Crystal  Space group  Case  Theory  Remark  Result  lab value
monoclinic Cd₄ZnBe₃S₈  Pc  (010) surface plane  r²SCAN+rVV10  -  ionization energy 6.38 eV  -
monoclinic Co₁₈Ge₁₇B  Cm  -  r2SCAN meta-GGA  -  energy of formation -0.04 eV/atom  -
RbHgI3  P21/c  -  r²SCAN+rVV10  -  density 5.20 g/cm³; energy above competing phases -4 meV/atom; cohesive energy 2.09 eV/atom  -
La6CrO12  R-3  -  r2SCAN meta-GGA  -  density 6.02 g/cm³; energy above competing phases 136 meV/atom; cohesive energy 6.46 eV/atom  -
hexagonal Ir₂(SeO₃)₃  P6₃/m  -  r2SCAN meta-GGA  -  net moment 0.00 μB/atom  -
trigonal Mg₉Hg₈Br₁₈  P3̄1m  (0001) surface plane  r2SCAN meta-GGA  -  surface energy 0.02 J/m2  -
hexagonal NaTlF₄  P6₃mc  (101̄0) surface plane, against: Si  r²SCAN+rVV10  -  semilocal ionisation energy 9.47 eV; semilocal electron affinity 6.28 eV  -
HgZn2(SeH)Se2Cl  P21/m  -  HSE06+D3  -  theoretical band gap 2.00 eV  -
monoclinic Mg₃RuW₄O₁₆  P2/c  -  r²SCAN+U  -  volume 10.9 Å³/atom  -
hexagonal HfTi₄Ni₁₅  P6₃/mmc  -  r2SCAN meta-GGA  -  volume 11.6 Å³/atom  -
tetragonal IrIn₂₀Sb₁₉  I4̄  -  r²SCAN+rVV10  -  bulk modulus 47 GPa  -
tetragonal B₄AsP₃  I4̄2m  (103) surface plane  r2SCAN meta-GGA  -  surface energy 2.11 J/m2  -
IrCuGa2  Cmme  (110) surface  r2SCAN meta-GGA  -  surface energy 1.29 J/m2  -
Sr6Zn3Ga2Ge2Se16  I213  -  r²SCAN+rVV10  -  theoretical band gap 2.07 eV  -
rhombohedral Y₂W₃O₁₂  R3̄c  -  r2SCAN meta-GGA  -  shear modulus 15 GPa; Young's modulus 41 GPa  -
triclinic LaYB₂O₆  P1̄  (010) surface plane  r2SCAN meta-GGA  -  surface energy 1.04 J/m2  -
CsNb4O10  P-1  -  r2SCAN meta-GGA  the magnetic order is undecided  net moment 0.06 μB/atom  -
cubic Hf₃Co₈Ni₄  Fm3̄m  -  r2SCAN meta-GGA  -  volume 12.6 Å³/atom  -
monoclinic In₂GeI₈  C2/m  (110) surface plane  the study of adsorption in HSE06 (starting from r²SCAN+rVV10's structures)  -  adsorption energy of CO by HSE06 -0.01 eV  -
Hf2Zr2TiSi4  P41212  -  r2SCAN meta-GGA  -  theoretical band gap 0.00 eV  -
orthorhombic SrZnO₂  Pnma  -  DD-r²SCANH with spin-orbit coupling  -  excess of the least direct gap over the band gap by DD-r2SCANH 0.00 eV  -
LuY2Ni  Pnma  -  r2SCAN meta-GGA  -  volume 25.7 Å³/atom  -
monoclinic W₃TcAs₈  C2/m  (001) surface plane  RPBE  -  adsorption energy of H by RPBE 0.21 eV; adsorption energy of OH by RPBE 0.68 eV; adsorption energy of H less that of OH by RPBE -0.46 eV  -
orthorhombic RbCuHfS₃  Cmcm  -  an optimally tuned hybrid with spin-orbit coupling  -  theoretical band gap 2.10 eV  band gap 1.7 eV (powder, diffuse reflectance)
triclinic Mo₃(P₂O₇)₂  P1̄  -  r²SCAN+U  -  theoretical least direct gap 3.44 eV; theoretical band gap with spin-orbit coupling 3.38 eV  -
orthorhombic Hf₁₆Ti₆IrNbO₄₈  Cmmm  -  r²SCANh  -  theoretical band gap 2.16 eV  -
tetragonal Pd₂CuHg₂  I4/mmm  -  r2SCAN meta-GGA  -  net moment 0.00 μB/atom  -
perovskite NdCuO3  Pnma  (110) surface  r2SCAN meta-GGA  -  surface energy 1.58 J/m2  -
trigonal Sr₇Al₂Se₉  P312  -  r²SCAN+rVV10  -  volume 30.8 Å³/atom  -
rutile MoO2  P42/mnm  -  r²SCAN+U  -  bulk modulus 245 GPa  -
Mg2Sn2P2Te  R-3m  -  r²SCAN+rVV10  without spin-orbit coupling  theoretical band gap 0.06 eV  -
monoclinic Fe₅O₈  P2₁/c  -  r²SCAN+U  -  net moment 0.00 μB/atom  -